{"compound": "fluorite CaF2", "system": "B_i, in the lowest-energy configuration along its migration path", "method": "DFT (r2SCAN)", "remark": "a rival form or path lies close; not checked against measurements", "relaxation volume (charge -1, Fermi level at the valence band top) [Å³]": 22.7, "relaxation volume (charge -1, Fermi level at the conduction band bottom) [Å³]": 12.0}
{"compound": "In-Ga-Zn oxide (amorphous, 3:2:1 metal atomic ratio)", "system": "O atom (bonded to 1 In, 1 Ga and 2 Zn; 2.70 Å from the defect) at an O vacancy (charge +2; the missing O was bonded to 1 In, 2 Ga and 1 Zn; nearest metals In at 2.3 Å, Ga at 2.3 Å, Ga at 2.4 Å, Zn at 2.9 Å and Ga at 3.0 Å)", "method": "HSE06 on r2SCAN geometries", "remark": "such values missed their lab check; a learned potential made the glass", "quadrupole coupling C_Q of ¹⁷O [MHz]": 2.78}
{"compound": "reaction Rh(EtCp)(chd)* → Rh(chd)* + (EtCp)* on Rh(211) precovered with 1.1 (EtCp) per nm²", "system": "1.78 nm² cell, chd: 1,3-cyclohexadiene", "method": "rev-vdW-DF2", "remark": "this method missed its lab check on clean surfaces' barriers; DFT didn't follow the whole path; the clean surface's value is doubtful", "energy of the transition state less that on the clean surface, both relative to the gas [eV]": 0.33}
{"compound": "surface reaction CH3NHCCH* → CH3NCCH* + H* over θ-CuAl2(101) (Al/Cu termination)", "method": "rev-vdW-DF2", "remark": "not checked against measurements", "reaction energy (each species adsorbed separately) [eV]": 0.17}
{"compound": "In-Ga-Zn oxide (amorphous, 2:1:3 metal atomic ratio)", "system": "Zn atom (neighbours O at 2.01, 2.01, 2.04, 2.11 and 2.16 Å; nearest metal Zn at 2.92 Å; 2.62 Å from the defect) at interstitial H (charge +1; as a hydroxyl; nearest metals Zn at 2.3 Å, Zn at 2.5 Å, Zn at 2.5 Å, Zn at 2.6 Å and Ga at 2.8 Å)", "method": "HSE06 ΔSCF on r2SCAN geometries", "remark": "not checked against measurements; a learned potential made the glass; without the cell's charged background, about 0.2 eV higher per unit of positive charge", "core-level Zn 2p binding-energy shift (relative to its element's mean in the defect-free film) [eV]": -0.04}
{"compound": "cubic TaN", "space_group": "Fm-3m", "system": "freestanding 1.32-nm-thick (100)-oriented thin film, 6-layer slab", "method": "DFT (r2SCAN)", "remark": "this method missed its lab check on elements' work functions", "work function [eV]": 3.03}
{"compound": "dissociation of adsorbed CH3OH into adsorbed CH3O and H on CO-precovered Ir(211) (9.1 CO per nm²)", "system": "1.09 nm² surface supercell", "method": "rev-vdW-DF2", "O-H distance in the transition state (breaking bond) [Å]": 1.54, "magnitude of the transition state's imaginary frequency (rigid slab) [cm-1]": 848, "net Bader charge on the adsorbate in the transition state [e]": -0.21, "zero-point correction to the forward barrier [eV]": -0.20}
{"compound": "Ti3SiC2", "space_group": "P63/mmc", "system": "interstitial Pt", "method": "DFT (r2SCAN)", "remark": "not checked against measurements", "solution energy (against bulk Pt) [eV]": -0.16}
{"compound": "homogeneous gas reaction in which TiH3I and SiH4 swap ligands to yield TiH4 and SiH3I", "method": "r2SCAN-D4//ωB97X-D3(BJ)", "remark": "not checked against measurements; the saddle lies below the separated products", "activation enthalpy at 298 K (from separated reactants, singlet path) [kJ/mol]": 71.5}
{"compound": "polar orthorhombic (Pca21) ZrO2 with Eu on 12.5% of the cation sites and compensating vacancies on 3.12% of the O sites", "system": "relaxed lattice parameters and positions (zero stress), one Zr28Eu4O62 SQS, no configurational averaging", "method": "DFT (PBEsol)", "remark": "not checked against measurements; a more distorted form of the stress-free polar phase is lower", "Hill bulk modulus [GPa]": 200, "Hill shear modulus [GPa]": 84}
{"compound": "non-crystalline Zr2Al2O7", "system": "one triplet O2 molecule, at one cell's bottleneck, in a ring of 3 Al, 3 Zr and 6 O atoms, centred 0.66 Å from the nearest atom of the undisturbed glass, closest contact O to Zr 2.18 Å", "method": "r2SCAN+rVV10", "remark": "not checked against measurements; a learned potential made the glass; bonds of the glass change; the search can miss sites where the gas takes an electron or reacts; for the intact gas, which may also react with the glass", "barrier to permeation (highest point of the easiest path through the glass, relative to the free gas) [eV]": 3.06, "barrier to diffusion (highest point of the easiest path through the glass, relative to the lowest site) [eV]": 2.32, "zero-point correction to the barrier to permeation [eV]": 0.05}
{"compound": "oxidation of Si(SiH3)F2-H at its Si-H bond by H2O2 with F⁻ ions in aqueous solution (cluster model of Si)", "system": "+3 explicit H2O, [preassociated etchant] = 1 M, stepwise oxidation", "method": "ωB97M-V/SMD//B3LYP-D4", "remark": "this method missed its lab check", "gas-phase electronic part of the Gibbs energy barrier at 25 °C [kJ/mol]": 111.1, "continuum solvation part of the Gibbs energy barrier at 25 °C [kJ/mol]": -12.7, "zero-point part of the Gibbs energy barrier at 25 °C [kJ/mol]": -16.3, "thermal enthalpy part of the Gibbs energy barrier at 25 °C [kJ/mol]": -2.1, "entropic (-TΔS) part of the Gibbs energy barrier at 25 °C [kJ/mol]": 4.2}
{"compound": "α-cristobalite SiO2(101) surface with 4.9 single silanol groups per nm²", "system": "C atom (in C8H13HfO; bonded to 3 H and C) of the adsorbed product of the step O-H* + Hf(MeCp)2Me(OMe) → O-Hf(MeCp)Me(OMe)* + MeCpH, adsorbed at a surface density of 0.61 × 10¹⁴ per cm²", "method": "PBEsol ΔSCF on r2SCAN+rVV10 geometries", "remark": "not checked against measurements; the product may have lower forms", "core-level C 1s binding-energy shift (relative to C bonded to 3 H and C in gaseous Hf(MeCp)2Me(OMe)) [eV]": 0.31}
{"compound": "bare Cu(111)", "system": "surface Cu atom (bonded to 9 Cu, and to N of the adsorbate; 0.1 Å above the adsorbate-free surface's top heavy atom) beside intact adsorbed SiH3(NEt2), coverage 1.14 per nm²", "method": "r2SCAN ΔSCF on r2SCAN+rVV10 geometries", "remark": "its lab check passed, but had no case like this", "core-level Cu 2p3/2 binding energy (from the Fermi level, calibrated to one measured line) [eV]": 932.60, "core-level Cu 2p3/2 binding-energy shift (relative to the substrate's own line) [eV]": -0.20, "initial-state part of the Cu 2p3/2 shift (relative to the substrate's own line) [eV]": -0.24, "final-state (screening) part of the Cu 2p3/2 shift (relative to the substrate's own line) [eV]": 0.04}
{"compound": "antipolar orthorhombic (Pbca) ZrO2 with La on 12.5% of the cation sites and compensating vacancies on 3.12% of the O sites", "system": "clamped to the polar phase's (111) plane at 0% biaxial strain, in its own lowest orientation, one quasi-random Zr28La4O62 cell", "method": "r2SCAN+rVV10", "remark": "not checked against measurements; the polar phase is strongly distorted", "energy relative to the polar Pca21 film [meV per formula unit]": 0.5}
{"compound": "reaction MoH2Cp2* → MoH2(Cp)* + (Cp)* on Si-terminated tetragonal MoSi2(112) precovered with 7.3 H per nm²", "system": "1.65 nm² surface supercell", "method": "rev-vdW-DF2", "remark": "this method missed its lab check on clean surfaces' barriers; the surface itself rearranges; the layer rearranges into a higher form than its reference, and a lower one may exist; DFT didn't follow the whole path", "activation barrier from the adsorbed reactant [eV]": 2.26, "energy of the transition state relative to the gas-phase reactant [eV]": 0.85}
{"compound": "4H-SiC", "space_group": "P6_3mc", "system": "nearest-neighbor Ge_Si–V_C pair, 4H polytype, 0 charge state, at the C site with 4 Si neighbors at 1.89 Å and the Si site with 4 C neighbors at 1.89–1.90 Å", "method": "DFT (r2SCAN)", "remark": "the vacancy's electrons may be shared out unevenly", "Bader charge of C (one atom 3.6 Å from the defect's centre) [e]": -2.68, "Bader charge of C (mean over 2 atoms 3.9 Å from the defect's centre) [e]": -2.78, "Bader charge of Si (mean over 2 atoms 4.9 Å from the defect's centre) [e]": 2.72, "Bader charge of Si (one atom 5.2 Å from the defect's centre) [e]": 2.73}
{"compound": "antipolar orthorhombic (Pbca) HfO2 with Y on 12.5% of the cation sites and compensating vacancies on 3.12% of the O sites, with the dopants clustered on neighbouring sites", "system": "Hf28Y4O62 supercell, zero stress", "method": "HSE06 on r2SCAN+rVV10 geometries", "remark": "not checked against measurements", "highest filled level relative to the polar Pca21 phase's (aligned at the anions) [eV]": -0.03, "lowest empty level relative to the polar Pca21 phase's (aligned at the anions) [eV]": 0.04}
{"compound": "In-Ga-Zn oxide (amorphous, 5:1:6 metal atomic ratio)", "system": "O atom (bonded to 2 In and 2 Ga; 3.95 Å from the defect) at an O vacancy (charge 0; the missing O was bonded to 2 In and 2 Zn; nearest metals In at 1.7 Å, Zn at 1.7 Å, In at 2.4 Å, Zn at 2.7 Å and Zn at 3.1 Å)", "method": "HSE06 on r2SCAN geometries", "remark": "such values missed their lab check; a learned potential made the glass", "quadrupole coupling C_Q of ¹⁷O [MHz]": 3.33}
{"compound": "GaN", "system": "nearest-neighbor Mn_Ga–Zn_Ga pair, charge +1, spin 1, about Cs symmetry, nucleus: Ga with 4 N at 1.92 to 2.03 Å, 3.2 Å from the atom with the most spin, mean of 2 alike", "method": "r2SCAN on HSE06 geometries", "remark": "the isotropic part lacks core polarization; in a test radical the isotropic part was over 25% off the all-electron value", "isotropic ⁶⁹Ga hyperfine coupling a [MHz]": 27.0, "axial ⁶⁹Ga hyperfine coupling b (A∥ = a + 2b) [MHz]": 2.22}
{"compound": "cubic BN", "space_group": "F-43m", "system": "nearest-neighbor Si_B–V_B pair, global-minimum configuration found for each charge state", "method": "DFT (r2SCAN)", "remark": "not checked against measurements", "lowest principal value of the elastic dipole (positive if it expands the crystal) (charge -1, Fermi level at the valence band top) [eV]": 12.8, "middle principal value of the elastic dipole (positive if it expands the crystal) (charge -1, Fermi level at the valence band top) [eV]": 22.9, "highest principal value of the elastic dipole (positive if it expands the crystal) (charge -1, Fermi level at the valence band top) [eV]": 24.0}
{"compound": "galena (PbS)", "space_group": "Fm-3m", "system": "P_i", "method": "hybrid DFT (HSE06)", "remark": "a lower state may be missing; a further charge may be stable; this method missed its lab check", "highest stable charge [e]": 3, "lowest stable charge [e]": -1}
{"compound": "tetragonal (P42/nmc) Hf0.5Zr0.5O2 with Al on 3.12% of the cation sites, Sc on 3.12% of the cation sites and compensating vacancies on 1.56% of the O sites", "system": "stress-free, one quasi-random Hf15Zr15AlScO63 cell", "method": "r2SCAN+rVV10", "remark": "this method missed its lab check", "energy relative to the polar Pca21 phase [meV per formula unit]": 20.1}
{"compound": "orthorhombic Cu3Sn", "space_group": "Pmmn", "system": "D0a, setting with a > c > b", "observed": "a = 4.32, b = 5.49, c = 4.74 Å (diffraction, on the paper's own axes)", "method": "DFT (PBEsol)", "lattice constant a [Å]": 5.437, "lattice constant b [Å]": 4.263, "lattice constant c [Å]": 4.765}
{"compound": "m-HfO2", "system": "nearest-neighbor Y_Hf–F_i pair, charge -2, atom: O with 2 Hf at 2.00 to 2.08 Å, 1 Y at 2.25 Å, 1 F at 2.32 Å and 1 O at 2.42 Å, 2.2 Å from the defect", "method": "PBEsol ΔSCF on r2SCAN geometries", "remark": "such values missed their lab check", "core-level O 1s binding-energy shift (relative to the same site in the perfect crystal) [eV]": -1.04, "core-level O 1s binding-energy shift (relative to the mean over O's sites in the perfect crystal) [eV]": -1.28}
{"compound": "an O vacancy with added H and F near the interface of Al2O3 on GaN(0001)", "system": "0.8 Å into the amorphous Al2O3 from interface 1, the Ga face, (0001), of GaN against Al2O3", "method": "hybrid DFT (HSE06)", "remark": "one site in one model; a metastable level; this method missed its lab check", "transition level above valence band of GaN (+1/0) [eV]": 1.44}
{"compound": "gas-phase oxidative addition RhCp + HF → RhHCpF", "method": "PBE0-D3(BJ)//ωB97X-D3(BJ)", "remark": "the same calculation in ωB97M-V missed its lab check on activation energies", "activation enthalpy at 298 K (from separated reactants, singlet path) [kJ/mol]": 23.0}
{"compound": "In-Ga-Zn oxide (amorphous, 1:1:2 metal atomic ratio)", "system": "Ga atom (bonded to 4 O at 1.83 to 1.91 Å) (the higher in coupling of 2 such), quenched sample no. 8, free of defects", "method": "DFT (r2SCAN)", "remark": "such values missed their lab check; a learned potential made the glass", "quadrupole coupling C_Q of ⁷¹Ga [MHz]": -7.7, "field-gradient asymmetry η": 0.88}
{"compound": "gaseous Hf(OMe)2", "system": "name: dimethoxohafnium", "method": "binary-encounter-Bethe (BEB) theory on G0W0 levels//ωB97X-D3(BJ)", "remark": "not checked against measurements", "total electron-impact ionization cross section at 8 eV [Å²]": 0.784, "total electron-impact ionization cross section at 10 eV [Å²]": 1.78, "total electron-impact ionization cross section at 12 eV [Å²]": 2.84, "total electron-impact ionization cross section at 15 eV [Å²]": 4.60, "total electron-impact ionization cross section at 20 eV [Å²]": 7.72, "total electron-impact ionization cross section at 30 eV [Å²]": 11.8}
{"compound": "Ba-doped antipolar orthorhombic Pbca HfO2 with 6.25% Ba on the cation sites and 3.12% charge-compensating O vacancies on the O sites", "system": "Hf30Ba2O62 SQS supercell, one configuration, matched to the polar phase's (001) plane at 0% biaxial strain, own lowest-energy orientation", "method": "r2SCAN+rVV10", "remark": "not checked against measurements", "calculated band gap (counting any defect levels) [eV]": 4.61}
{"compound": "amorphous Ga-Zn oxide (Ga:Zn = 1:1)", "system": "O atom (bonded to 1 Ga and 2 Zn; 3.08 Å from the defect) at interstitial H (charge -1; as H on metal; nearest metals Zn at 1.7 Å, Zn at 1.7 Å, Zn at 3.2 Å, Ga at 3.3 Å and Ga at 3.3 Å)", "method": "LAK on r2SCAN geometries", "remark": "such values missed their lab check; a learned potential made the glass; usually not the lowest form at this charge", "quadrupole coupling C_Q of ¹⁷O [MHz]": 4.97}
{"compound": "(111) face of β-PbF2", "system": "ligand transfer F* + SiHCl(CH3)2 → Cl* + SiHF(CH3)2, which hands Cl to a top Pb atom (originally bonded to 7 F), surface unit cell of 1.35 nm²", "method": "RPBE//r2SCAN+rVV10", "remark": "not checked against measurements", "energy of the most strongly bound state found (relative to the separated reactants) [eV]": 0.43}